Computed values

tetragonal Ti<sub>4</sub>VIn<sub>3</sub> in I4/mmm, tetragonal, uniaxial strain ε = +2% along [100]
functional: DFT-r2SCAN
c-axis lattice parameter: 13.32 Å
density ρ: 6.775 g/cm3
average distance from each atom to its closest neighbor: 2.804 Å
minimum distance from Ti to its nearest neighbors: 2.784 Å
distance from Ti to its farthest first-shell neighbor: 3.286 Å
mean lateral strain ε<sub>lat</sub>: -0.699 %

Sr2CoAl in R3m
functional: DFT-HSE06
ΔE<sub>f</sub>: 0.18 eV/atom

triclinic C<sub>4</sub>H<sub>8</sub>N<sub>10</sub>O<sub>8</sub> in P-1, triclinic, (010)-plane biaxial strain: +0.8%
functional: DFT (LDA)
remark: doubtful
electron effective mass m*: 4.50 m₀

α-Co in P6<sub>3</sub>/mmc, hexagonal
functional: DFT-PBEsol
elastic tensor component C<sub>13</sub>: 133.5 GPa
elastic tensor component C<sub>33</sub>: 470.5 GPa
elastic tensor component C<sub>44</sub>: 111.1 GPa
maximum spin magnetic moment on a single atom: 1.552 μB
Poisson's ratio (Hill): 0.291
isotropic aggregate V<sub>P</sub>: 6.548 km s⁻¹
observed: C13 103 GPa (hcp), C33 358.1 GPa (single crystal, 300 K), C44 78.3 GPa (hcp, single crystal), ordered moment 1.71 μB (powder, for Co), Poisson's ratio 0.32 (α (hexagonal)), longitudinal speed of sound 5.88 km/s (293 K)

Cr8Co in I4/mmm, +1.5% biaxial strain in the (001) plane
functional: DFT-r2SCAN
remark: doubtful
mean atomic volume: 11.5 Å^3/atom

tetragonal CrHfCN in I-4m2, tetragonal
functional: GAM
net magnetic moment μ: 0.66 μB per atom

TlKIn2O2 in Cm
functional: DFT-PBEsol
density of states N(E) averaged over approximately E<sub>F</sub> ± 0.2 eV: 0.131 states/eV per atom

trigonal AuPd<sub>2</sub>CuSn<sub>2</sub> in P3m1, trigonal
functional: DFT-r2SCAN
lattice parameter a: 4.530 Å
c-axis lattice parameter: 5.746 Å
density ρ: 11.56 g/cm3
average distance from each atom to its closest neighbor: 2.722 Å
distance from Cu to its farthest first-shell neighbor: 3.409 Å

tetragonal CdPbSeTe in P4/nmm, tetragonal, under 4 GPa pressure
functional: MS-B86bl
remark: doubtful
589 nm reflectivity: 54.90 %
589 nm refractive index: 4.887
extinction coefficient at 589 nm: 2.947

CsVCl6 in C2/m
functional: DFT-r2SCAN
remark: doubtful
electron effective mass m*: 2.53 m₀

FeNiP in P-62m
functional: WC
mean atomic volume: 10.7 Å^3/atom

RbCN in Pmmn
functional: DFT-HSE06
remark: without LO-TO splitting
ω<sub>max</sub>(Γ): 2178 cm-1

Ba3Tl2P4 in C2/c
functional: DFT-PBEsol
reciprocal of the direction-averaged inverse hole effective mass: 0.305 m₀

trigonal RbAgSiCl<sub>6</sub> in P312, trigonal
functional: DFT (LDA)
electron effective mass m*: 0.76 m₀

orthorhombic Ba<sub>4</sub>NiSbO<sub>8</sub> in Cmmm, orthorhombic
functional: SevenNet-0 (machine-learned potential)
mean atomic volume: 16.5 Å^3/atom

tetragonal RuS<sub>2</sub> in P4<sub>2</sub>/mnm, tetragonal
functional: DFT (LDA)
computed E<sub>gap</sub>: 0.00 eV
observed: RuS2 (Pa-3): band gap 1.22 eV (single crystal, optical absorption)

Pd2Zn3 in P-3m1
functional: DFT-r2SCAN
ΔE<sub>f</sub>: -0.38 eV/atom

orthorhombic In<sub>3</sub>GaTe<sub>4</sub> in Pmmm, orthorhombic, -2.4% [010] uniaxial strain, lateral dimensions fixed
functional: PET-OMAD-S (machine-learned potential)
energy difference ΔE with respect to the unstrained lattice: 4.363 meV atom⁻¹
σ<sub>uniaxial</sub> (tensile > 0): -2.222 GPa

hexagonal Sc<sub>3</sub>Zr<sub>3</sub>MnSb<sub>2</sub> in P-62m, hexagonal, under 2 GPa pressure
functional: DFT-PBEsol
density of states N(E) averaged over approximately E<sub>F</sub> ± 0.2 eV: 1.247 states/eV per atom
degree of spin polarisation around E<sub>F</sub>: 4.91 %
maximum spin magnetic moment on a single atom: 0.418 μB

tetragonal NaAlSiO<sub>4</sub> in I-4, tetragonal
functional: DFT-HSE06
density ρ: 2.501 g/cm3
average distance from each atom to its closest neighbor: 1.754 Å
lattice parameter a: 5.007 Å
c-axis lattice parameter: 7.524 Å
⟨d⟩ from the O site to its 2 NNs: 1.687 Å
observed: NaAlSiO4 (carnegieite, triclinic): density 2.57 g/cm³

monoclinic Ge<sub>5</sub>Si<sub>4</sub>C<sub>3</sub> in Pm, monoclinic, +1.8% [001]/[010] shear strain
functional: DFT-PBEsol
density of states N(E) averaged over approximately E<sub>F</sub> ± 0.4 eV: 0.113 states/eV per atom
energy difference ΔE with respect to the unstrained lattice: 1.056 meV atom⁻¹
shear stress: 1.157 GPa

KNCO in R3m
functional: vdW-DF-cx
mean atomic volume: 19.6 Å^3/atom

orthorhombic Ba<sub>6</sub>MgZn<sub>2</sub>In<sub>3</sub> in Immm, orthorhombic
functional: r2SCAN+SOC
remark: doubtful: it includes the strain energy of another functional's geometry
ΔE<sub>f</sub>: -0.34 eV/atom

orthorhombic Pt<sub>2</sub>Ni<sub>3</sub>CuAl<sub>6</sub> in Amm2, orthorhombic
functional: SCAN
remark: doubtful: it includes the strain energy of another functional's geometry
ΔE<sub>f</sub>: -0.85 eV/atom

Cu2ZnGeS2Te2 in C2, -1.2% biaxial strain in the (001) plane
functional: DFT-HSE06
mean atomic volume: 22.6 Å^3/atom

tetragonal Fe<sub>3</sub>B in I-42m, tetragonal, (001)-plane biaxial strain: +1.5%
functional: DFT-PBEsol
net magnetic moment μ: 1.34 μB per atom

orthorhombic BaPdBi<sub>2</sub> in Cmcm, orthorhombic, keeping the BaPdSb<sub>2</sub> lattice
functional: DFT-r2SCAN
average distance from each atom to its closest neighbor: 2.916 Å
avg. 1NN shell distance (Bi site): 2.795 Å

tetragonal BaSrCl<sub>4</sub> in P4/mmm, tetragonal, (110)-plane biaxial strain: +0.8%
functional: DFT-PBEsol
computed minimum direct band gap: 5.028 eV

cubic LaOs<sub>4</sub>As<sub>12</sub> in Im-3, cubic, uniaxial strain ε = -2.4% along [111]
functional: optB88-vdW
density of states N(E) averaged over approximately E<sub>F</sub> ± 0.4 eV: 0.566 states/eV per atom

tetragonal Cu<sub>4</sub>PtAl<sub>5</sub> in P4/mmm, tetragonal
functional: DFT-PBEsol
minimum optical phonon frequency ω<sub>min</sub> at the Γ point (imaginary modes negative): 66.87 cm-1

orthorhombic Y<sub>3</sub>GaO<sub>6</sub> in Cmc2<sub>1</sub>, orthorhombic, under 10 GPa pressure
functional: HLE17
remark: doubtful
reciprocal of the direction-averaged inverse hole effective mass: 2.110 m₀

rhombohedral Nb<sub>2</sub>Co<sub>3</sub>Sn<sub>2</sub> in R3m, rhombohedral
functional: DFT-r2SCAN
remark: doubtful: it includes the strain energy of another functional's geometry
ΔE<sub>f</sub>: -0.17 eV/atom